How well do first-principles methods describe Ba2ErNbO6 (Fm-3m)?

### Lattice constant a
| source | value | notes |
|---|---|---|
| GGA-PBEsol | 8.385 Å | calculated |
| experiment | 8.41 Å | X-ray Rietveld refinement |
| experiment | 8.419 Å | experimental value quoted from Saines |
| experiment | 8.427 Å | cubic double perovskite |